WHfO4 (P4/mmm)
functional: r²SCAN
density of states within about 0.2 eV of the Fermi level: 0.719 states/eV per atom

Bi6Te5Se (P3m1), ε_biax = -1% in the (0001) plane
functional: HSE06@PBE
remark: doubtful: the step to a band edge, which was taken from another method's bands, may not hold here
theoretical band gap: 0.15 eV

TiRb2F6 (P-3m1)
functional: GGA-PBE
density: 3.558 g/cm³
mean distance to the nearest neighbour: 2.153 Å
lattice constant a: 6.033 Å
lattice constant c: 4.928 Å
mean distance from the Ti site to its 6 nearest neighbours: 1.897 Å
observed: density 3.6 g/cm³

Al2GaPAs2 (Cm), biaxially strained by -2.25% in the (001) plane, cell otherwise fixed
functional: r²SCAN
mean electron mass: 0.33 electron masses

Hg5S2Se2Te (I-4m2)
functional: GGA-PBEsol
energy of formation: -0.17 eV per atom

L10 ZnNi, uniaxial strain ∥ [110]: +1%, transverse dimensions constant
functional: GGA-PBE
mean distance to the nearest neighbour: 2.526 Å
shortest distance from Zn to its first shell of neighbours: 2.526 Å
longest distance from Zn to its first shell of neighbours: 2.729 Å

AlFe3O6 (R3)
functional: PET-OMat-S (machine-learned potential)
elastic constant C44: 89.87 GPa
Poisson's ratio (Hill average): 0.294
longitudinal speed of sound in a polycrystal: 8.200 km/s
transverse speed of sound in a polycrystal: 4.431 km/s
elastic Debye temperature: 681.3 K

Zr2NbGe6 (C222)
functional: PET-OMat-S (machine-learned potential)
energy of formation: -0.48 eV per atom

Fe3Co3Ni2 (Pmmm)
functional: EAM (force field)
remark: without LO-TO splitting
top optical phonon: 307 cm⁻¹

Ge2ZrTiO6 (I4mm)
functional: r²SCAN
energy of formation: -2.39 eV per atom

InBAsSb (Pm)
functional: LDA
density of states within about 0.2 eV of the Fermi level: 0.325 states/eV per atom

MnP-type NiSi (Pnma)
functional: r²SCAN
density of states within about 0.2 eV of the Fermi level: 0.258 states/eV per atom

In6AsSb5 (P3m1), +1% biaxial strain in the (0001) plane
functional: r²SCAN
volume: 34.6 Å³ per atom

MnNi2Si (Fm-3m)
functional: GGA-PBE
volume: 11.6 Å³ per atom

rocksalt PbTe, under 2 GPa
functional: LDA
theoretical band gap: 0.48 eV
observed: PbTe (cubic, Fm-3m) at ambient pressure: band gap 0.31 eV (298 K)

Al2PAs (R3m)
functional: AM05
mean electron mass: 0.32 electron masses

B2 ScAg (Pm-3m)
functional: r²SCAN
bulk modulus: 89 GPa

InP, uniaxial [110] strain of -1%
functional: GGA-PBE
volume: 26.3 Å³ per atom
observed: unstrained InP (F-43m): volume 25.27 Å³/atom (diffraction)

Bi2Sb4Te9, two-dimensional (2D) nanosheet, +2% equibiaxial in-plane strain
functional: rSCAN
hole mass (harmonic mean over directions): 0.912 m_e

rock-salt RbCl (Fm-3m), at 1.5 GPa
functional: r²SCAN
theoretical smallest direct gap: 5.801 eV
observed: RbCl (NaCl type, Fm-3m) at ambient pressure: band gap 8.2 eV

LaYAl2O6 (I-42m), -1.6% uniaxial strain along [100]
functional: GGA-PBE
volume: 10.7 Å³ per atom

NbTaTl2S5O (Pmmm), under 3 GPa
functional: SCAN
remark: doubtful
density of states at the Fermi level: 0.172 states/eV per atom

Al2Ga2Sc3LuO12 (R3), uniaxial [0001] strain of +1.2%
functional: r2SCANh
theoretical smallest direct gap: 5.911 eV

SeO2 (P4_32_12)
functional: GGA-PBEsol
remark: doubtful: the cell is unstable against strain in DFT
elastic constant C11: -345.2 GPa
elastic constant C12: 396.4 GPa
elastic constant C13: 14.16 GPa
elastic constant C33: 73.14 GPa
elastic constant C44: 21.74 GPa